compound  symmetry  case  functional  remark  atomic volume [Å³/atom]  measured
LaLuO3  Pnma  -  MACE-MPA-0+D3(BJ) (machine-learned potential)  -  14.3  -
MnTe  I-4m2, No. 119  -  SevenNet-0 (machine-learned potential)  doubtful  32.4  MnTe (P63/mmc): volume 25.25 Å³/atom (diffraction)
C4H3N3  Pc, No. 7  pressurized to 1.5 GPa  r2SCAN+D3(BJ)  -  9.5  C4H3N3 (Pc) at ambient pressure: volume 10.74 Å³/atom (158 K, diffraction)
Ba3Al3CdAu4  Cm  -  PET-MAD-S 1.6 (machine-learned potential)  -  25.2  -
beta′-AgCd  -  ε_biax = +2.25% in the (001) plane  SCAN  -  18.4  unstrained AgCd (Pm-3m): volume 18.46 Å³/atom (diffraction)
Rh3Ru5  P2/m, No. 10  pressurized to 4 GPa  r²SCAN  -  13.5  -
YRhH6  R-3m  -  TPSS  -  8.1  -
RuIrNi3Al5  P4mm, No. 99  ε_biax = +1% in the (001) plane  r²SCAN  -  12.5  -
Pb2Cd2SnSe5  R3m  R3m order with 25% unlike pairs  r²SCAN  -  26.3  -
Sn4SiCGe4  P1, No. 1  pressurized to 2 GPa  GGA-PBEsol  -  23.1  -
In3Al2BP6  P3m1, No. 156  -  GGA-PBEsol  -  21.4  -
Cd2SeTe  P-4m2, No. 115  uniaxial strain ε = +1% along [100]  CHGNet 0.3.0+D3(BJ) (machine-learned potential)  -  31.6  -
PbSn2S3  P-3m1, No. 164  uniaxial strain ε = -2.25% along [1-100]  r²SCAN  -  25.0  -
C4H9NO4Se  Pc, No. 7  -  r2SCAN+D3(BJ)  -  9.7  -
NaCl-type InP  -  -  r²SCAN  -  20.7  InP (F-43m): volume 25.41 Å³/atom (diffraction)
SiH4  I-43m, No. 217  ε_biax = -1.6% in the (111) plane  r2SCAN+D3(BJ)  doubtful: two programs disagree under rVV10  12.8  -
TlBiS2  R3m, No. 160  -  GGA-PBEsol  -  26.4  TlBiS2 (R-3m): volume 26.59 Å³/atom (295 K, diffraction)
HfNi4Au  F-43m, No. 216  -  GGA-PBEsol  -  12.7  -
Ag2MnSO6  R3, No. 146  -  GGA-PBEsol  -  11.0  -
C14 TaCo2  P6_3/mmc, No. 194  ε_biax = +1% in the (0001) plane  r²SCAN  -  12.5  unstrained TaCo2 (Fd-3m): volume 12.59 Å³/atom (diffraction)
Y2Ni2In  Immm, No. 71  -  PET-OMat-S (machine-learned potential)  -  20.2  -
CoPd5  P-6m2, No. 187  -  EAM (force field)  -  14.3  -
hexagonal WC  -  uniaxial strain ε = -1.2% along [1-100]  r²SCAN  -  10.3  unstrained WC (P-6m2): volume 10.38 Å³/atom (diffraction)
Ga4Al4P5As3  Pmm2, No. 25  -  GFN1-xTB (tight binding)  -  22.1  -
Rh4Zn3Sb  I4/mmm, No. 139  -  r2SCAN+SOC  -  14.1  -
Hf4InC2As  P-6m2, No. 187  -  r²SCAN  -  16.7  -
Si4Ge3Sn  Cmm2, No. 35  -  r²SCAN  -  22.7  -
Ni2AgSn6  C2/m, No. 12  -  GGA-PBEsol  -  20.8  -
Li2TeF6  P-31m, No. 162  ordered P-31m structure with 67% unlike-atom pairs  SevenNet-0 (machine-learned potential)  -  12.1  -
Hf3Zr3RhSb2  P-62m, No. 189  -  GGA-PBEsol  -  20.8  -
SnSi2  Imma  -  PET-OMat-S (machine-learned potential)  -  20.2  -
post-perovskite MgGeO3  -  -  GGA-PBEsol  -  9.2  MgGeO3 (C2/c): volume 10.88 Å³/atom (293 K, diffraction)